Calculated properties

Q: What does DFT-PBEsol give for In4GaSb5 (No. 44)?
A: The atomic volume is 33.4 Å^3/atom.

Task: estimate the MACE-MPA-0 (machine-learned potential) result for LuPd2Sn (No. 225).
Answer: atomic volume 18.8 Å^3/atom
Measurements on it find a volume of 18.34 Å³/atom (diffraction).

Task: estimate the HISS result for Li2AgSn (No. 216).
Answer: atomic volume 17.6 Å^3/atom
In experiments on it, the volume is 17.58 Å³/atom (diffraction).

Task: estimate the DFT-r2SCAN result for PdSe2F (No. 20) (+3% [100] uniaxial strain).
Answer: atomic volume 19.3 Å^3/atom

Task: estimate the HISS result for Ta2As3P (No. 1).
Answer: atomic volume 17.1 Å^3/atom

Q: What does SCAN give for TaPt2 (No. 139)?
A: The atomic volume is 15.7 Å^3/atom.
When TaPt2 (Cmcm) is measured, the volume is 15.90 Å³/atom (diffraction).

Task: estimate the PET-MAD-S 1.6 (machine-learned potential) result for TiGa (No. 62).
Answer: atomic volume 15.8 Å^3/atom

Q: What does PET-OMat-S+D3(BJ) (machine-learned potential) give for stannite Cu2ZnSiTe4 (I-42m) (-2.4% biaxial strain in the (100) plane)?
A: The atomic volume is 25.5 Å^3/atom.

Task: estimate the DFT (LDA) result for Bi2Se3 (No. 11).
Answer: atomic volume 29.3 Å^3/atom
Experimentally, Bi2Se3 (R-3m) has a volume of 28.38 Å³/atom (diffraction).

Task: estimate the SevenNet-0 (machine-learned potential) result for Ca2Nb2O7 (Cmc21).
Answer: atomic volume 13.6 Å^3/atom
When Ca2Nb2O7 (Pna21) is measured, the volume is 12.73 Å³/atom (293 K, diffraction).

Q: What does DFT-HSE06 give for AgSnSb (No. 216) (+0.75% [001] uniaxial strain)?
A: The atomic volume is 26.3 Å^3/atom.

Task: estimate the SCAN+rVV10 result for FeGa2S4 (No. 111) (remark: not the ground state).
Answer: atomic volume 20.5 Å^3/atom
Experiment gives FeGa2S4 (P-3m1) a volume of 19.91 Å³/atom (diffraction).

Task: estimate the DFT-HSE06 result for Ti2PdAg (No. 123).
Answer: atomic volume 16.1 Å^3/atom

Q: What does Stillinger-Weber (force field) give for zinc-blende CdS (No. 216) (-1% [110] uniaxial strain)?
A: The atomic volume is 24.7 Å^3/atom.
Experiment gives unstrained CdS (F-43m) a volume of 24.81 Å³/atom (diffraction).

Task: estimate the DFT-r2SCAN result for BaAuGa3 (I4mm).
Answer: atomic volume 22.6 Å^3/atom

Q: What does PBEsol+D3 give for OF2 (No. 141)?
A: The atomic volume is 14.3 Å^3/atom.